Simulation summary

At the GGA-PBEsol level, N1 Zr1 in P6₃/mmc shows a lattice parameter along the a axis of 3.163 Å and a c-axis length of 5.437 Å.

At the PBE+D3 level, a 2D form of O1 Tl2 in R3̄m (1 layer) (remark: doubtful: it includes the strain energy of another functional's geometry) shows a formation energy per atom of -0.52 eV atom⁻¹.

At the HSE06@PBE level, an ordered AlP₀.₅Sb₀.₅(112̄0) slab in P3m1 (10.2 Å film) shows an IP of 5.23 eV.

According to LDA, ordered Cd₀.₃₇₅Zn₀.₆₂₅S in Pm has an effective mass of electrons of 0.15 m₀.

At the PBE+D4 level, the (11-20) surface of wurtzite GaAs in P63mc (12.0 Å film) shows an EA of 3.86 eV. In the lab, GaAs (F-43m) shows an electron affinity of 4.07 eV (p-type).

According to LDA, a Pt1 Rh1(110) slab in P4/mmm (5.8 Å film) has a calculated electronic band gap of 0.00 eV.

At the HSE06@PBE level, a Ba1 Mo1 S4(001) slab in I4₁/a (16.2 Å film) shows a calculated min. direct gap of 2.177 eV.

At the revPBE level, a V_Mn⁰ center in F4 Mn1 Ni1 in Cmmm (24-atom cell, from the pure elements) (remark: doubtful: it includes the strain energy of another functional's geometry) shows an energy of formation of 3.46 eV.

At the r2SCAN+D3(BJ) level, a Se_Bi⁰ center (site 1 of 4) in ordered Bi₂Se₁.₅Te₁.₅ in Cm (30-atom cell) shows a mean outward displacement of first-shell atoms from the defect site of -0.027 Å and a maximum host-atom displacement of 0.281 Å.

According to GGA-PBEsol, ordered Mg₂.₅Zn₀.₅Al₂N₄ in P1 has a hole effective mass (harmonic mean over directions) of 1.805 m₀.

At the SCAN level, a Pb_Y center in O2 Te1 Y2 in I4/mmm (25% Pb) shows a calculated largest Eg near the Fermi energy of 1.435 eV and a calculated energy of the lowest unoccupied state relative to the highest occupied state of 0.000 eV.

At the LDA level, the (010) surface of GeSiO4 in Cmmm (9.2 Å film) shows an IP of 7.72 eV.

According to r²SCAN, Hf1 Nb1 Si8 Ti4 Zr2 in Pmm2 has a calculated electronic band gap of 0.00 eV.

At the HSE06@PBE level, a 2D form of S1 Se1 W1 in Cm (1 layer) shows a calculated electronic band gap of 2.33 eV. In the lab, S1 Se1 W1 (P3m1) shows an optical gap of 1.9 eV (film, 1 layer, 0 K, photoluminescence).

According to r²SCAN, the (100) surface of Al3Sn in I4/mmm (4.3 Å film) has a work function Φ of 4.53 eV.

According to GGA-PBE, a C3 Mo2 W1(112̄0) slab in P6̄m2 (8.6 Å film) has a density of states N(E) averaged over approximately EF ± 0.2 eV of 0.401 states/eV per atom.